DFT results

BiSbS3 [C2/m] by PBE+D3(BJ) -> a 18.35 Å, b-axis lattice constant 3.946 Å, lattice constant c 6.851 Å, ρ 5.759 g cm⁻³, average nearest-neighbor distance ⟨d_NN⟩ 2.710 Å, lattice parameter β (conventional cell) 97.09 deg
Ce2YO3 [P-3m1], Lu substituting for Y, 1 in 4 by DFT (PBEsol) -> a 3.407 Å, lattice constant c 8.536 Å, ⟨d⟩ from the doped site to its 6 NNs 2.282 Å, relative change in volume per atom -0.560 %
cuprite Cu2O by DFT (PBE) -> a 4.309 Å, ρ 5.941 g cm⁻³, average nearest-neighbor distance ⟨d_NN⟩ 1.866 Å, minimum interatomic distance 1.866 Å; vs expt.: a = 4.268 Å (cuprite, simple cubic, powder, 293 K, quoted earlier experiment), density 6 g/cm³ (293 to 298 K)
trigonal Se [P3221], Bi substituting for Se, 11.1% Bi by r²SCAN+D3(BJ) -> a 4.247 Å, lattice constant c 5.257 Å, ⟨d⟩ from the doped site to its 2 NNs 2.757 Å, relative change in volume per atom 0.150 %
Si2CGe [P3m1], N substituting for C (site 3 of 4), 1 in 12 by DFT (PBE) -> a 3.517 Å, lattice constant c 23.65 Å, ⟨d⟩ from the doped site to its 4 NNs 2.089 Å, relative change in volume per atom 1.043 %
Pt2GeCO2 [Pc] by DFT (PBEsol) -> a 5.271 Å, b-axis lattice constant 5.410 Å, lattice constant c 5.304 Å, ρ 11.15 g cm⁻³, average nearest-neighbor distance ⟨d_NN⟩ 1.744 Å, lattice parameter β (conventional cell) 93.62 deg
rutile-type ZrO2 [P42/mnm], La substituting for Zr, 1 in 8 by DFT (r2SCAN) -> a 4.917 Å, lattice constant c 3.340 Å, ⟨d⟩ from the doped site to its 6 NNs 2.349 Å, relative change in volume per atom 4.607 %
ZrTaSe4, 2D form by DFT (PBE) -> a 3.627 Å, b-axis lattice constant 6.311 Å, average nearest-neighbor distance ⟨d_NN⟩ 2.632 Å, distance between the outermost atomic planes 3.279 Å, mean bond length at the Zr site for 6-fold coordination 2.690 Å
YNi2Si2 [I4/mmm], Ag substituting for Ni, 1 in 10 by DFT (PBE) -> a 3.999 Å, lattice constant c 9.628 Å, ⟨d⟩ from the doped site to its 4 NNs 2.474 Å, relative change in volume per atom 2.265 %
L11 NiCu [R-3m], Li substituting for Ni, 25% Li by DFT (PBEsol) -> a 2.486 Å, lattice constant c 12.15 Å, ⟨d⟩ from the doped site to its 12 NNs 2.484 Å, relative change in volume per atom 0.725 %
Ga4Se3S [P3m1], As substituting for Se (site 2 of 3), 1 in 12 by PBE+D3(BJ) -> a 3.759 Å, lattice constant c 15.57 Å, ⟨d⟩ from the doped site to its 3 NNs 2.413 Å, relative change in volume per atom -0.981 %
ordered Hf0.5Ti0.5IrSi2 [Pm], Zn substituting for Si (site 4 of 4), under +2% of biaxial strain in the (001) plane (on the ordered crystal's own axes), 6.25% Zn by DFT (PBEsol) -> a 4.781 Å, b-axis lattice constant 3.942 Å, lattice constant c 6.269 Å, ⟨d⟩ from the doped site to its 9 NNs 2.638 Å, relative change in volume per atom 0.222 %
Al7SnTe2Se2S4 [P3m1], close pair by PBE+D3(BJ) -> a 7.545 Å, lattice constant c 16.36 Å, minimum distance between the two tin atoms 3.035 Å
MnNiP [P-62m], C substituting for P (next to 6 Mn and 3 Ni), 1 in 9 by DFT (PBEsol) -> a 5.722 Å, lattice constant c 3.417 Å, ⟨d⟩ from the doped site to its 9 NNs 2.314 Å, relative change in volume per atom -1.592 %
CaF2 [Fm-3m] by DFT (PBE) -> a 5.511 Å; vs expt.: a = 5.45 Å
ordered Ge0.2Si0.8 [R-3m] by DFT (PBEsol) -> a 3.875 Å, lattice constant c 47.34 Å
Sr2GaTaO6 [I4/m], Cl substituting for O (6-fold site), 1 in 24 by DFT (PBE) -> a 5.605 Å, lattice constant c 8.349 Å, ⟨d⟩ from the doped site to its 2 NNs 2.401 Å, relative change in volume per atom 3.515 %
W3VS8 [P-6m2], Bi substituting for W (site 2 of 2), 11.1% Bi by PBE+D3(BJ) -> a 3.216 Å, lattice constant c 23.83 Å, ⟨d⟩ from the doped site to its 6 NNs 2.687 Å, relative change in volume per atom 3.587 %
HCdOCl [P63mc], S substituting for Cl, 1 in 8 by DFT (r2SCAN) -> a 3.679 Å, lattice constant c 10.38 Å, ⟨d⟩ from the doped site to its 6 NNs 2.716 Å, relative change in volume per atom 0.289 %
ordered In0.5Ga0.5P [Pm] by DFT (PBEsol) -> a 6.928 Å, b-axis lattice constant 3.998 Å, lattice constant c 9.821 Å
FeNi2 [I4/mmm], Co substituting for Fe, 20% Co by DFT (PBEsol) -> a 2.463 Å, lattice constant c 10.46 Å, ⟨d⟩ from the doped site to its 12 NNs 2.451 Å, relative change in volume per atom -0.427 %
Zn3S2Se [P3m1], As substituting for S (site 2 of 2), 1 in 8 by DFT (PBEsol) -> a 3.849 Å, lattice constant c 9.551 Å, ⟨d⟩ from the doped site to its 4 NNs 2.389 Å, relative change in volume per atom 1.073 %
Ti5SnN6 [C2/m], Pb substituting for Ti (site 1 of 3), 1 in 10 by DFT (PBE) -> a 17.25 Å, b-axis lattice constant 3.047 Å, lattice constant c 5.486 Å, ⟨d⟩ from the doped site to its 6 NNs 2.672 Å, relative change in volume per atom 14.22 %
ZnGaAl [R-3m] by DFT (PBEsol) -> a 4.215 Å, lattice constant c 20.64 Å, ρ 5.085 g cm⁻³, average nearest-neighbor distance ⟨d_NN⟩ 2.567 Å, minimum interatomic distance 2.566 Å